DFT results

KBSi2O6 in P212121
functional: r2SCAN+D3(BJ)-ATM
electron band mass: 0.52 m₀

alpha-quartz SiO2, under biaxial strain of +1% in the (0001) plane
functional: PET-OMAD-S+D3(BJ) (machine-learned potential)
lowest zone-centre optic mode frequency (negative when imaginary): 123.6 1/cm

YInSc4Al2N8 in Cm
functional: PBE
average nearest-neighbor distance at the 4-coordinate Sc site: 2.112 angstrom

Ga2AlNP2 in Imm2
functional: PET-OMat-S (machine-learned potential)
lowest zone-centre optic mode frequency (negative when imaginary): 94.22 1/cm

TiNbAlC in P63mc
functional: PET-MAD-S 1.6 (machine-learned potential)
volume: 14.1 Å^3/atom

SiGe in P3m1, under biaxial strain of +3% in the (0001) plane
functional: Tersoff (force field)
remark: without LO-TO splitting
highest optical phonon frequency at Γ: 489 1/cm
measured: Si0.5Ge0.5 (diamond-type random alloy, Fd-3m): highest zone-centre phonon = 490 cm⁻¹ (film, 300 K, Raman scattering)

LiGaTe2, 2D slab, in the unit cell of InGaTe2
functional: PBEsol
remark: doubtful
E_vac − E_F: 6.17 eV

HgSbSeS2, 2D slab
functional: PBE
E_vac − E_VBM: 5.81 eV

Fe6PtNi in P4/mmm, uniaxial [110] strain of -1.5%
functional: PET-OMat-S (machine-learned potential)
remark: doubtful: it relaxed to a cell whose proportions differ from the given one's by over 8%
strain energy E_s: 0.765 meV per atom
stress along the uniaxial loading direction (positive for tension): -1.404 GPa

Fe3CoNi in Fmm2
functional: PBE
total magnetic moment per atom: 2.01 μ_B/atom

Al4AsPN2 in P-42m
functional: PET-OMAD-S (machine-learned potential)
elastic tensor component C44: 72.55 GPa
Poisson's ratio (Hill): 0.262
Vickers hardness (empirical model): 9.895 GPa
longitudinal sound velocity v_l (polycrystalline): 7.848 km s⁻¹
polycrystalline transverse sound velocity: 4.459 km s⁻¹
θ_D from elastic constants: 595.4 K

Er4CoSi12 in Im-3m
functional: PBE
formation energy: -0.28 eV/atom

CuCo2 in P-6m2, in the unit cell of RhCo2
functional: PBE
average nearest-neighbor distance ⟨d_NN⟩: 2.517 angstrom
average nearest-neighbor distance at the 12-coordinate Cu site: 2.615 angstrom

InGa2P2Sb in P3m1
functional: PBE+D3
remark: without LO-TO splitting
highest optical phonon frequency at Γ: 328 1/cm

Au in Im-3m
functional: PBE
calculated density: 17.88 g/cm3
average nearest-neighbor distance ⟨d_NN⟩: 2.875 angstrom
lattice parameter a: 3.320 angstrom
shortest interatomic distance involving Au: 2.875 angstrom
measured: Au (native gold, Fm-3m): density = 19.3 g/cm³

SrBiO2I in Cmcm, under biaxial strain of -0.5% in the (010) plane
functional: SevenNet-0 (machine-learned potential)
volume: 24.0 Å^3/atom
measured: unstrained SrBiO2I (Cmcm): volume = 22.80 Å³/atom (diffraction)